Computed values

BiBrCdO<sub>2</sub> in Pnma, no. 62 | HSE06+D3 | mean atomic volume: 18.8 Å^3/atom
AsGa<sub>2</sub>HfIr<sub>3</sub>Li<sub>2</sub>Ta<sub>2</sub> in Imm2, no. 44 | HSE06 | mean atomic volume: 15.5 Å^3/atom
AlAsSi in Pmn2<sub>1</sub>, no. 31 | r2SCAN | mean atomic volume: 22.0 Å^3/atom
VSiO4 in Cmcm | r2SCAN | mean atomic volume: 10.6 Å^3/atom
Cs2CuNbTe4 in Fddd | r2SCAN | mean atomic volume: 40.8 Å^3/atom
Pb<sub>2</sub>Pd<sub>3</sub>Sb in P6<sub>3</sub>/mmc, no. 194 | r2SCAN | mean atomic volume: 21.6 Å^3/atom
BTaW<sub>2</sub> in Pmmn, no. 59 | r2SCAN | mean atomic volume: 13.6 Å^3/atom
L-antimony(III) oxyfluoride | HSE06 | mean atomic volume: 18.0 Å^3/atom; vs measured: volume = 16.62 Å³/atom (diffraction)
Al<sub>2</sub>B in P-3m1, no. 164 | LDA | mean atomic volume: 12.4 Å^3/atom
AgBeCdInPo<sub>4</sub> in I-4, no. 82 | r2SCAN | mean atomic volume: 34.1 Å^3/atom
Hf<sub>2</sub>N (dihafnium nitride) in Fd-3m, no. 227 | r2SCAN | mean atomic volume: 15.3 Å^3/atom
SnWO<sub>4</sub> (tin tungstate) in Cmmm, no. 65 | r²SCAN+U | mean atomic volume: 11.9 Å^3/atom; vs measured: SnWO4 (Pnna): volume = 13.65 Å³/atom (diffraction)
Cu<sub>2</sub>MgTe<sub>2</sub> in R-3m, no. 166 | HSE06+D3 | mean atomic volume: 20.8 Å^3/atom
Cu<sub>2</sub>Se (copper(I) selenide) in P2<sub>1</sub>/c, no. 14 | r²SCAN+rVV10 | mean atomic volume: 16.3 Å^3/atom; vs measured: Cu2Se (F-43m): volume = 16.60 Å³/atom (diffraction)
AsMn<sub>2</sub>Te in P-6m2, no. 187 | r2SCAN | mean atomic volume: 20.9 Å^3/atom
B<sub>2</sub>MoNiO<sub>6</sub> in R-3, no. 148 | r²SCAN+U | mean atomic volume: 9.3 Å^3/atom
RbNaSn2Sb2 in P3m1 | r²SCAN+rVV10 | mean atomic volume: 34.6 Å^3/atom
K3GaAl8 in I-4m2 | r2SCAN | mean atomic volume: 25.3 Å^3/atom
Cd<sub>3</sub>MgP<sub>8</sub>Si<sub>4</sub> in P1, no. 1 | HSEsol | mean atomic volume: 20.8 Å^3/atom
Hg3MoO6 in R-3 | r2SCAN | mean atomic volume: 14.2 Å^3/atom
MgNiO<sub>7</sub>P<sub>2</sub> in P1, no. 1 | r²SCAN+U | mean atomic volume: 10.6 Å^3/atom
Nb<sub>17</sub>O<sub>16</sub>Tc<sub>8</sub>V<sub>6</sub> in P4mm, no. 99 | r2SCAN | mean atomic volume: 12.9 Å^3/atom
Co<sub>3</sub>Si<sub>7</sub> in Im-3m, no. 229 | r2SCAN | mean atomic volume: 12.4 Å^3/atom
CuSeS in P213 | r²SCAN+rVV10 | mean atomic volume: 17.4 Å^3/atom